According to optB88-vdW, BaRhSbO6 (space group P312) (remark: doubtful: it includes the strain energy of another functional's geometry) has a ΔH_f of -1.63 eV/atom.
According to DFT (r2SCAN), IrCo11 (space group P-6m2) (remark: doubtful: it includes the strain energy of another functional's geometry) has a ΔH_f of 0.04 eV/atom.
According to optPBE-vdW, Au substituting for Ag in AgCuZnGeTe4 (space group I-4) (1 in 4) has a D(E) averaged from about 0.4 eV below to about 0.4 eV above E_F of 0.266 states/eV per atom.
According to DFT (PBEsol), K3NbO2SeS (space group Cm) has a mean atomic volume of 27.8 Å³ per atom.
According to r²SCAN+SOC, the Rb2LiAlF6 (11-20) surface (space group #164) (8.8-Å-thick slab) has an electron affinity χ of 1.18 eV.
At the DFT (r2SCAN) level, AgAuC2N2S2 (space group #9) shows a m_h* (harmonic average over directions) of 1.150 m_e and an energy relative to the composition-weighted average of AgCNS and AuCNS in their C2/c forms of 2.236 meV per atom.
According to DFT (r2SCAN), BaVSn2F8 (space group #2) has a ΔH_f of -2.97 eV/atom.
At the hybrid DFT (HSE06) level, substitutional arsenic on the tellurium site (site 1 of 2) in BaCu2Te2 (space group #62) (1 of 16 replaced) shows a computed largest eigenvalue gap in the neighborhood of the Fermi level of 1.131 eV and a computed electronic gap between occupied and empty levels of 0.000 eV.
At the WC level, substitutional zirconium on the yttrium site in YAuSi (space group #186) (1 of 8 replaced) (remark: doubtful: it includes the strain energy of another functional's geometry) shows a ΔE_sub of 1.07 eV.
According to DFT (LDA), the Ru2PtNiAl4 (110) surface (space group #99) (10.6-Å-thick slab) has a work function Φ of 5.07 eV.
At the r²SCAN+SOC level, the PtPd3Bi8 (0001) surface (space group #148) (3.9-Å-thick slab) (remark: doubtful) shows a D(E) averaged from about 0.2 eV below to about 0.2 eV above E_F of 0.454 states/eV per atom.
According to DFT (r2SCAN), Br substituting for O (6-fold site) in tetragonal SrHfO3 (space group I4/mcm) (1 in 18) (remark: doubtful) has a ΔE_sub of 7.32 eV.
At the hybrid DFT (HSE06) level, the (110) surface of PdNi3B2 (space group Fmm2) (7.5 Å film) (remark: doubtful: it includes the strain energy of another functional's geometry) shows a specific surface energy of 1.81 J/m².
According to EAM (force field), the (100) surface of TiMo (space group Pmmn) (6.6 Å film) has a specific surface energy of 1.74 J/m².
According to DFT (r2SCAN), Sc5SiS5 (space group #12) has a shortest interatomic distance of 2.552 Å.
According to optPBE-vdW, the (100) surface of NiNbO4 (space group C2/m) (11.4 Å film) has a total magnetic moment per atom of 0.11 μB/atom.
According to hybrid DFT (HSE06), substitutional selenium on the scandium site in wolframite-type scandium tantalate (1 of 4 replaced) (remark: doubtful) has a computed largest eigenvalue gap in the neighborhood of the Fermi level of 1.923 eV.
According to DFT (LDA), substitutional aluminum on the tin site in NiCuSn2 (space group #164) (1 of 18 replaced) has a D(E) averaged from about 0.4 eV below to about 0.4 eV above E_F of 0.415 states/eV per atom.
At the hybrid DFT (HSE06) level, the (001) surface of silver sulfide (Ag2S) (space group #19) (10.6-Å-thick slab) shows an electron affinity χ of 5.10 eV. When Ag2S (P21/c) is measured, the electron affinity is 3.66 eV.
According to rev-vdW-DF2, a neutral tellurium vacancy in W3MoS6Te2 (space group #187) (36-atom simulation cell) has an average outward breathing displacement of the defect's nearest neighbours of -0.158 Å and a maximum host-atom displacement of 0.195 Å.
At the HLE16 level, KBiSe2 (space group #160) shows a computed band gap of 1.71 eV. Experiment gives KBiSe2 (R-3m) a band gap of 1.09 eV (powder, diffuse reflectance).
According to GAM, LaYMg6 (space group #123) has a ΔH_f of -0.11 eV/atom.
At the TM level, Co3Pt13 (space group Amm2) shows a D(E) averaged from about 0.4 eV below to about 0.4 eV above E_F of 1.237 states/eV per atom, a spin polarisation near the Fermi level of -27.24 % and a largest local magnetic moment (spin contribution) of 2.171 μB.
According to MS1, the BaLaNO (100) surface (space group #29) (11.1-Å-thick slab) has a computed band gap of 0.89 eV.